DFT results

Crystal & Symmetry & Case & Theory & Remark & Result & measured \\
\hline
Ga2AsBi & I-42d & - & optPBE-vdW & - & shear modulus (Hill average) 27.11 GPa; Young's modulus (Hill average) 67.52 GPa; elastic constant C11 69.95 GPa; elastic constant C12 31.17 GPa; elastic constant C13 31.67 GPa; elastic constant C33 68.79 GPa & - \\
C$_{7}$H$_{5}$Bi & Pc & - & optB88-vdW & - & hole mass (harmonic mean over directions) 0.598 m_e & - \\
Pb3SeTe2 & Cmmm & at 6 GPa & DFT (r2SCAN) & - & calculated band gap 0.00 eV & - \\
CaB$_{2}$Se$_{4}$ & Cccm & - & DFT-PBEsol & - & lowest optical phonon at the zone centre (negative if imaginary) 55.26 cm⁻¹; mean electronic relative permittivity 6.661; long-wavelength refractive index (mean over directions) 2.581 & - \\
ordered CdSnSe$_{1.75}$Te$_{0.25}$ & Pmm2 & cell parameters taken from Cd$_{4}$Zn$_{4}$Se$_{7}$Te & DFT-PBEsol & - & density of states within about 0.4 eV of the Fermi level 0.317 states/eV per atom & - \\
Hg3Zn5S6Se2 & P3m1 & +1.6% biaxial strain in the (0001) plane & DFT (r2SCAN) & - & energy relative to the unstrained cell 3.699 meV/atom; mean in-plane stress, positive in tension 1.669 GPa & - \\
PuB$_{6}$ & P4/mmm & - & hybrid DFT (HSE06) & - & volume 9.9 Å³/atom & PuB6 (Pm-3m): volume = 10.14 Å³/atom (diffraction) \\
Mn2Ir3Ge & P63/mmc & - & DFT-PBEsol & not the ground state & lowest optical phonon at the zone centre (negative if imaginary) -79.18 cm⁻¹ & - \\
Ag4In3Sn3 & P2/c & - & PET-OMat-S (machine-learned potential) & - & volume 24.6 Å³/atom & - \\
MgAl2O4 & Cmcm & +1.2% biaxial strain in the (001) plane & DFT (r2SCAN) & - & energy relative to the unstrained cell 3.410 meV/atom; mean in-plane stress, positive in tension 5.612 GPa & - \\
ordered W$_{0.5}$Mo$_{0.5}$S$_{0.5}$Se$_{1.5}$ & Pm & uniaxial strain ∥ [010]: +1.6% & r2SCAN+D3(BJ) & - & hole mass (harmonic mean over directions) 0.816 m_e; energy relative to the unstrained cell 2.830 meV/atom; uniaxial stress, positive in tension 2.903 GPa & - \\
Ga3In3P2Sb4 & Cm & -1.5% biaxial strain in the (001) plane & DFT-PBEsol & - & lattice constant a 7.305 Å; lattice constant b 12.75 Å; lattice constant c 7.532 Å; density 5.503 g/cm³; mean distance to the nearest neighbour 2.517 Å; shortest distance from P to its first shell of neighbours 2.411 Å & - \\
AlPtRu & Cmcm & - & MACE-MPA-0 (machine-learned potential) & without LO-TO splitting & highest zone-center phonon 278 cm-1 & - \\
Pd2S3 & R-3m & - & r2SCAN+rVV10 & - & density of states within about 0.2 eV of the Fermi level 0.288 states/eV per atom & - \\
C$_{8}$H$_{8}$OSe$_{2}$ & P-1 & - & r2SCAN+D3(BJ) & doubtful: two programs disagree under rVV10 & electron effective mass 5.21 m_e & - \\
Zn$_{5}$SrSe$_{6}$ & C2/m & - & DFT (r2SCAN) & - & formation energy -0.81 eV/atom & - \\
ZnSrO$_{2}$ & R-3m & - & rigid-ion Morse (force field) & doubtful: it relaxed to a cell whose proportions differ from the given one's by over 8% & volume 19.7 Å³/atom & ZnSrO2 (Pnma): volume = 13.90 Å³/atom (diffraction) \\
AlGa$_{4}$N$_{2}$As$_{3}$ & R3m & under 10 GPa & DFT (r2SCAN) & - & density of states within about 0.2 eV of the Fermi level 0.057 states/eV per atom & - \\
SeOF$_{2}$ & P2$_{1}$/m & - & rev-vdW-DF2 & - & bulk modulus 12 GPa & - \\
PtF$_{4}$ & I4$_{1}$md & - & hybrid DFT (HSE06) & - & calculated band gap 3.38 eV & - \\
chalcopyrite GaAgTe$_{2}$ & - & uniaxial strain ∥ [110]: -1% & DFT (r2SCAN) & - & electron effective mass 0.08 m_e & - \\
Zn$_{3}$P$_{2}$ & R-3c & - & vdW-DF2 & - & calculated band gap 0.27 eV & Zn3P2 (P42/nmc): band gap = 1.5 eV \\
scheelite-type LuVO4 & I41/a & +0.8% biaxial strain in the (001) plane & DFT (r2SCAN) & - & calculated band gap 2.89 eV & unstrained LuVO4 (I41/amd): band gap = 3.76 eV (optical absorption) \\
ordered Ba$_{0.5}$Ca$_{1.5}$Au$_{3}$Cu & R3m & - & vdW-DF-cx & - & density of states within about 0.4 eV of the Fermi level 0.508 states/eV per atom & - \\
NiCu$_{4}$Pt$_{2}$Rh & I4/mmm & (001) plane strained biaxially by -0.5% & PET-OMat-S (machine-learned potential) & - & energy relative to the unstrained cell 0.291 meV/atom; mean in-plane stress, positive in tension -0.722 GPa & - \\
scheelite-type TcKO$_{4}$ & I4$_{1}$/a & (001) plane strained biaxially by -0.8% & DFT-PBEsol & - & electron effective mass 2.52 m_e & - \\
CdYAsO & P4/nmm & cell parameters taken from YZnAsO & DFT (r2SCAN) & - & calculated smallest direct gap 1.663 eV & - \\
MnCu$_{2}$GeS$_{4}$ & I-42m & - & optB86b-vdW & doubtful: it includes the strain energy of another functional's geometry & formation energy -0.47 eV/atom & - \\
C$_{18}$H$_{10}$Te$_{2}$ & P2$_{1}$/c & - & DFT (LDA) & - & hole mass (harmonic mean over directions) 2.333 m_e & - \\
ordered Zr$_{0.5}$Ti$_{1.5}$CoNiGe$_{2}$ & Pm & under 1.5 GPa & DFT (r2SCAN) & - & lattice constant a 6.300 Å; lattice constant b 3.760 Å; lattice constant c 7.083 Å; density 7.527 g/cm³; mean distance to the nearest neighbour 2.443 Å; shortest distance from Ge to its first shell of neighbours 2.332 Å & - \\
C$_{7}$H$_{10}$O$_{5}$ & P2$_{1}$ & under 3 GPa & HSE06+D3(BJ) & - & calculated smallest direct gap 6.269 eV & - \\
ordered Mg$_{0.25}$Zn$_{0.75}$Se & Cm & - & DFT-PBEsol & - & bulk modulus 59 GPa & - \\